Simulation summary

Crystal & Space group & Functional & Result & measured \\
\hline
orthorhombic TlF & No. 57 & HSE06 & calculated min. direct gap 3.84 eV & - \\
InSbBr6 & C2 & HSE06 & calculated min. direct gap 3.31 eV & - \\
BaSrCdSb2 & Cmc21 & HSE06 & calculated min. direct gap 1.13 eV & - \\
orthorhombic BaCuScTe3 & No. 63 & HSE06 & calculated min. direct gap 1.28 eV; mass per unit volume 5.90 g/cm³; formation energy with respect to competing phases -26 meV/atom & - \\
rhombohedral MnMoN2 & No. 160 & HSE06 & calculated min. direct gap 1.58 eV & - \\
hexagonal NaBaPdH3 & No. 194 & HSE06 & calculated min. direct gap 2.76 eV & - \\
monoclinic Cs2Li6SeS3 & No. 8 & HSE06 & calculated min. direct gap 4.08 eV & - \\
rhombohedral SrPb(CO3)2 & No. 160 & HSE06 & calculated min. direct gap 4.99 eV; calculated band gap including spin-orbit coupling 4.59 eV & - \\
orthorhombic LiBeBi & No. 62 & HSE06 & calculated min. direct gap 1.00 eV & - \\
BAsO3 & P213 & HSE06 & calculated min. direct gap 6.38 eV & - \\
Cs3Sb2I6Cl3 & P3m1 & HSE06 & calculated min. direct gap 2.42 eV & - \\
orthorhombic PNS2 & No. 20 & r2SCAN+rVV10 & calculated min. direct gap 2.69 eV & - \\
BaAcAgO3 & Pmmn & HSE06 & calculated min. direct gap 2.05 eV & - \\
tetragonal ReAlSi & No. 107 & r2SCAN+rVV10 & calculated min. direct gap 1.07 eV & - \\
tetragonal Na5As2H & No. 109 & HSE06 & calculated min. direct gap 1.12 eV & - \\
rhombohedral Ba2BiTaO6 & No. 148 & HSE06 & calculated min. direct gap 3.64 eV & Ba2BiTaO6 (R-3): band gap = 3.2 eV (film, 40 nm, optical absorption) \\